DFT results

Task: estimate the PET-OMat-S (machine-learned potential) result for Ti2IrGe2 (P4/mnc).
Answer: bulk modulus 147 GPa

Q: What does GFN1-xTB (tight binding) give for B3AlNAs3 (Amm2)?
A: The bulk modulus is 141 GPa.

Task: estimate the DFT-PBEsol result for Zr6MnPb2 (P-62m).
Answer: bulk modulus 107 GPa

Q: What does DFT-PBEsol give for BaSrAg2Zn2 (P-3m1)?
A: The bulk modulus is 38 GPa.

Q: What does PET-MAD-S 1.6 (machine-learned potential) give for MgZrZnSn (P-1)?
A: The bulk modulus is 78 GPa.

Task: estimate the DFT (LDA) result for In3AlGa2Sb6 (P31m).
Answer: bulk modulus 50 GPa

Task: estimate the DFT-PBEsol result for Sc3Pd2In3 (P-62m).
Answer: bulk modulus 95 GPa

Task: estimate the SevenNet-0 (machine-learned potential) result for FeCo4Al5 (P4/mmm).
Answer: bulk modulus 188 GPa

Q: What does DFT (LDA) give for Mg2PbSiP4 (I-4)?
A: The bulk modulus is 67 GPa.

Task: estimate the SevenNet-l3i5 (machine-learned potential) result for FeAuSb4 (P2/m).
Answer: bulk modulus 79 GPa

Q: What does PET-OMat-S (machine-learned potential) give for WPt5Cu4 (P4/mmm)?
A: The bulk modulus is 196 GPa.

Q: What does r²SCAN+D3(BJ) give for Sb2SeTe2 (P2/m)?
A: The bulk modulus is 28 GPa.
In experiments on Sb2SeTe2 (R-3m), the bulk modulus is 44 GPa (powder, high-pressure X-ray diffraction).

Task: estimate the DFT-PBEsol result for Zr2PtSi2 (P4/mbm).
Answer: bulk modulus 178 GPa

Task: estimate the SevenNet-0 (machine-learned potential) result for Ca3MgNb2N6 (P1).
Answer: bulk modulus 114 GPa

Task: estimate the DFT-HSE06 result for NaBa2O6At (Fm-3m).
Answer: bulk modulus 77 GPa

Task: estimate the MEAM (force field) result for TiPt2 (Immm).
Answer: bulk modulus 237 GPa